DFT results

Experimentally, unstrained ZnSe (zincblende, F-43m) has a hole mass of 0.6 m_e.
Task: estimate the PBEsol result for wurtzite ZnSe (P63mc) (+3% axial strain in the [11-20] direction).
Answer: hole mass (harmonic mean over directions) 0.262 m_e, energy relative to the unstrained cell 4.611 meV/atom and uniaxial stress, positive in tension 2.179 GPa

Q: What does TM give for Al3N2As (I-4m2) (-0.75% biaxial strain in the (001) plane)?
A: The density of states within about 0.2 eV of the Fermi level is 0.101 states/eV per atom, the energy relative to the unstrained cell is 0.434 meV/atom and the mean in-plane stress, positive in tension is -0.486 GPa.

Q: What does PET-OMAD-S (machine-learned potential) give for Ir2CuAl4 (R-3m)?
A: The lowest optical phonon at the zone centre (negative if imaginary) is 64.54 cm⁻¹.

Task: estimate the MACE-MPA-0 (machine-learned potential) result for In2SnO (P63/mmc).
Answer: volume 22 Å³/atom

Task: estimate the HSE06 result for C20H8I2Mn2O8S2 (P-1).
Answer: theoretical band gap 2.9 eV

Task: estimate the PBEsol result for Ca2Pd3AgIn4 (P-4m2) (remark: doubtful).
Answer: density of states within about 0.2 eV of the Fermi level 0.468 states/eV per atom

Task: estimate the PET-OMat-S (machine-learned potential) result for ordered In0.5Ga0.5Se (P42/m).
Answer: elastic constant C11 13.83 GPa, elastic constant C12 2.00 GPa, elastic constant C13 2.68 GPa, elastic constant C33 28.50 GPa and elastic constant C44 -2.24 GPa

Measurements on Ca3SiO (Pnma) find a volume of 20.98 Å³/atom (diffraction).
Q: What does HSE06 give for Ca3SiO (Imma)?
A: The volume is 21 Å³/atom.

Task: estimate the PBEsol result for TaNb3AsP3 (Cm) (-4.5% (001) biaxial strain).
Answer: volume 15 Å³/atom

Task: estimate the r2SCAN+rVV10 result for V8Ni (I4/mmm).
Answer: density of states within about 0.2 eV of the Fermi level 0.963 states/eV per atom

Q: What does PBEsol give for BaAu3Ni2 (P6/mmm)?
A: The bulk modulus is 117 GPa.

Task: estimate the HSE06 result for TiWMoCo (Imm2) (-0.5% axial strain in the [010] direction).
Answer: density of states within about 0.2 eV of the Fermi level 0.563 states/eV per atom, spin polarisation near the Fermi level 26.81 % and largest spin moment on one atom 1.943 μB

Q: What does PET-OMat-S (machine-learned potential) give for Nb8Ru (I4/mmm)?
A: The volume is 18 Å³/atom.

Task: estimate the HSE06 result for Au3Ag4Zn2In3 (P3m1).
Answer: formation energy 0.0 eV/atom

Q: What does HSE06 give for ordered BaS0.2Se0.8 (Immm)?
A: The volume is 36 Å³/atom.

Q: What does MACE-MPA-0 (machine-learned potential) give for WTiSn2Se8 (C2/m) (+0.5% (001) biaxial strain)?
A: The volume is 26 Å³/atom.